Ta2W3 in No. 69 by EAM (force field) → atomic volume 17 Å3/atom
Al2As4Ga3P in No. 160, uniaxially strained by +2% along [0001] by PBE → atomic volume 23 Å3/atom
Sb2Te3 in Pnma by PBE+D3(BJ) → atomic volume 32 Å3/atom [expt.: Sb2Te3 (R-3m): volume 31.97 Å³/atom (302 K, diffraction)]
In4SSe3 in No. 156, +1% (0001) biaxial strain by SevenNet-0+D3(BJ) (machine-learned potential) → atomic volume 29 Å3/atom